First-principles data

optB86b-vdW gives the (001) surface of RuPdSi2 [P21] (4.7 Å film) (remark: doubtful: the gap is so narrow that the bands may be crossed or inverted) a calculated band gap of 0.09 eV. HSE06 predicts that a sheet of Mo₄Se₃STe₄ has a calculated band gap of 1.72 eV. HSE06 predicts that In₂AlGaP₃As [Pmm2] has a calculated band gap of 1.65 eV. PBEsol+D3(BJ) predicts that Ge₂S₃Se [P1] has a calculated band gap of 2.18 eV. PBEsol predicts that a (001) film of Co₂CuAl (≈8-Å-thick layer with the outermost Al substituted by Zn, indices in the ordered crystal's lattice basis) has a calculated band gap of 0.00 eV. HSE06 predicts that BaTaO₃ [Pm3̄m] has a calculated band gap of 0.00 eV. r²SCAN gives the Si₂CGe(100) surface [P4̄m2] (t_film = 12.2 Å) a calculated band gap of 0.00 eV. RPBE gives Co₂Ni₂Al₃In [I4mm] a calculated band gap of 0.00 eV. HSE06@PBE predicts that 6H-zinc sulfide has a calculated band gap of 3.19 eV. In the lab, ZnS (P63mc) shows a band gap of 3.84 eV (6H). PBE0@PBE predicts that r-boron nitride [R3m] has a calculated band gap of 6.09 eV. Experimentally, it has an optical gap of 5.95 eV (3-layer polytype, 8 K, micro-photoluminescence). PBEsol gives the VTaO₄(010) surface [Cmmm] (t_film = 6.7 Å) a calculated band gap of 0.00 eV. GW (G0W0@PBE) predicts that Ga4As3P [P-43m] has a calculated band gap of 1.60 eV. In the lab, Ga4As3P (alloy, F-43m) shows a band gap of 1.72 eV (film, photoluminescence). HSE06@PBE predicts that the (11-20) surface of β-NaS [P63/mmc] (4.5 Å film) has a calculated band gap of 2.84 eV. LDA gives CuGaI₂Br₂ [C2/m] a calculated band gap of 0.00 eV. HSE06 predicts that MgZn₃O₄ [Amm2] has a calculated band gap of 2.90 eV. In experiments on MgZn3O4 (alloy, P63mc), the band gap is 3.83 eV (film, optical absorption). PBEsol gives the FeCo(112̄0) surface [P6̄m2] (t_film = 6.1 Å) (remark: doubtful) a calculated band gap of 0.00 eV. In experiments on bulk FeCo (phase not stated), the band gap is 0 eV (metallic, no gap).